First-principles data

crystal; symmetry; theory; result; observed
3R-niobium(IV) sulfide; R3m; r2SCAN+rVV10; "B/G ratio 1.65; longitudinal acoustic velocity 4.59 km/s; shear-wave speed cs 2.65 km/s; Debye velocity 2.95 km/s; Debye temperature TD 325 K; glass limit of κ_lat 0.75 W/m-K"; Debye temperature 361 K (3-layer polytype, powder, calorimetric, relaxation calorimetry)
Li2SrUCl8; Cmmm; r2SCAN+U; volume 28 Å³ per atom; -
ordered AgTe₀.₅S₁.₅; C2/c; r²SCAN; "reflectivity at 450 nm 55 %; reflectivity at 550 nm 53 %; reflectivity at 633 nm 52 %; reflectivity at 650 nm 52 %"; -
VGeAs; P4/nmm; r²SCAN; "V-3d N(EF) per eV per V atom 0.65; Ge-4s N(EF) per eV per Ge atom 0.004; Ge-4p N(EF) per eV per Ge atom 0.043; As-4s N(EF) per eV per As atom 0.005; As-4p N(EF) per eV per As atom 0.092"; -
Al₂CuBa; Cmcm; r²SCAN; formation energy per atom -0.3 eV/atom; -
Rh₃MgLa₂Ge₄; P-4m2; r²SCAN; volume 19 Å³ per atom; -
AlGa₅Rh₆; Immm; r²SCAN; bulk modulus 212 GPa; -
Mo3CrB4; Imm2; r²SCAN; "average net Bader charge per Mo atom 0.73 e; average net Bader charge per Cr atom 0.91 e; average net Bader charge per B atom -0.77 e"; -
ordered ScHf₀.₅Ti₀.₅As₂; P2/m; r²SCAN; maximum spin moment within an atomic sphere 0.64 μ_B; -
La4Pt; I4/m; r²SCAN; "real part ε1 of the complex permittivity for 633 nm light -9.9; optical dielectric constant (imaginary part, 633 nm) 23"; -
Ag₃PF₆Cl₂; C2/m; r²SCAN; "b-axis hole effective mass 1.0 m_e; hole effective mass at 19° from the c* axis 1.3 m_e; mh at 19° to [100] 2.7 m_e"; -
Na2(SH)Br; P21/m; r²SCAN; "electric field gradient Vzz at H 2.21 ×10²¹ V/m²; H quadrupolar asymmetry parameter ηQ 0.01; magnitude of CQ(H) 0.153 MHz; highest ν_NQR(H) 0.115 MHz; electric field gradient Vzz at S 19.1 ×10²¹ V/m²; S quadrupolar asymmetry parameter ηQ 0.03"; -